Simulation summary

1. Sr2MgSnO6 [Fm-3m]: r²SCAN atomic volume 13.2 Å^3/atom
2. Ag2MgGeTe4 [I-4]: AMSET without the carriers' screening of phonons (r2SCAN's bands fitted to HSE06's, with spin-orbit coupling) AMSET peak σS² along the most favorable axis divided by σS² along the least favorable axis at equal p-type doping and 900 K 1.0, maximum p-type power factor along the best axis at 900 K from AMSET 20.6 μW/(cm K²), σ (p = 10¹⁹ cm⁻³, 900 K, AMSET) 33 S/cm, AMSET-calculated mobility at 900 K for a hole concentration of 10¹⁹ cm⁻³ 21 cm²/Vs
3. WYBaKO6 [F-43m, No. 216], temperature: 900, bands: hse06, carriers: electrons, doping: 19: AMSET without the carriers' screening of phonons (r2SCAN's bands fitted to HSE06's, with spin-orbit coupling) AMSET thermopower at n = 10¹⁹ cm⁻³ and T = 900 K -539 uV/K, AMSET power factor at 900 K and optimal electron doping 9.9 μW/(cm K²), AMSET power factor at 900 K and optimal electron doping along the most favourable axis 9.9 μW/(cm K²), ratio of the maximum n-type power factor along the best axis to the worst-axis power factor at the same carrier concentration (AMSET, 900 K) 1.0, maximum n-type thermoelectric figure of merit at 900 K for an assumed κL 0.65
4. CrBe19O20 [P-3m1, No. 164]: r2SCAN+U magnetic moment 0.00 μ_B/atom
5. Ni4H3 [Cmmm, No. 65]: r²SCAN density 8.26 g/cc, decomposition energy (negative if stable) 28 meV/atom, atomization energy per atom 3.63 eV per atom, electronic DOS g(EF) 0.48 per eV per atom
6. PbAs2O6(0001) slab [P-31m, No. 162]: r²SCAN ionization potential (IP) 5.63 eV
7. MoRhCrO6 [P42nm, No. 102]: r2SCAN+U calculated smallest valence-to-conduction band separation at the same k-point 0.22 eV
8. Ti8Hg6LaTlO24 [Pm-3, No. 200]: r2SCAN+rVV10 with the gap of HSE06, with independent particles film extinction coefficient at 633 nm 0.00, 633 nm refractive index (RI) of the film 2.83
9. zircon-type titanium orthosilicate, ISPIN = 1: r²SCAN atomic volume 9.7 Å^3/atom
10. TlScSe2 [R-3m]: r²SCAN enthalpy of formation -1.46 eV per atom
11. BP7O10N6 [P1, No. 1]: r²SCAN K0 59 GPa
12. Ni4ThDy [Pmmm, No. 47]: r²SCAN density 9.97 g/cc, decomposition energy (negative if stable) 49 meV/atom, electronic DOS g(EF) 0.87 per eV per atom
13. Sr4IrO6 [R-3c]: r²SCAN enthalpy of formation -2.50 eV per atom
14. zinc-blende ZnS [F-43m], temperature: 300: r²SCAN phonon thermal conductivity κph in the direction where it is highest, from the Boltzmann equation with r2SCAN at 300 K 35.99 W m-1 K-1, direction-averaged phonon thermal conductivity of the isotopically pure crystal at 300 K from the Boltzmann transport equation with r2SCAN 40.53 W m-1 K-1, τ_4ph⁻¹/τ_tot⁻¹ for heat-carrying modes (r2SCAN-BTE, T = 300 K) 18.6 %, phonon MFP at 50% of cumulative κL at 300 K from the Boltzmann transport equation with r2SCAN 289.2 nm, κ_lat along the a axis at 300 K from the phonon Boltzmann equation in r2SCAN 35.99 W m-1 K-1, lattice thermal conductivity along the b axis at 300 K (BTE, r2SCAN) 35.99 W m-1 K-1 [measured: thermal conductivity 27 W/(m K) (300 K)]
15. Cr3Tc2C4 [R3m]: r²SCAN K0 349 GPa
16. epsilon1-copper germanide: r²SCAN magnetic moment 0.00 μ_B/atom
17. ZrRhSn [Cm]: r²SCAN K0 132 GPa
18. SnCuBiPbSe4 [R3m, No. 160]: r2SCANh atomic volume 26.4 Å^3/atom
19. K6MgCl8 [Cmce]: DD-RSH-CAM calculated E_gap 8.57 eV
20. pyrochlore scandium pyrogermanate(100) slab: r2SCAN+rVV10 E_surf 2.41 J/m²
21. CaB2 [P6/mmm], (10-11) surface: r²SCAN work function Φ 4.00 eV
22. RuCa4Si [P4/nmm, No. 129]: r²SCAN enthalpy of formation -0.35 eV per atom
23. ZrMg [Pm-3m, No. 221]: r²SCAN magnetic moment 0.00 μ_B/atom
24. InAlTe2IBr [P3m1]: DD-RSH-CAM with spin-orbit coupling calculated E_gap 2.28 eV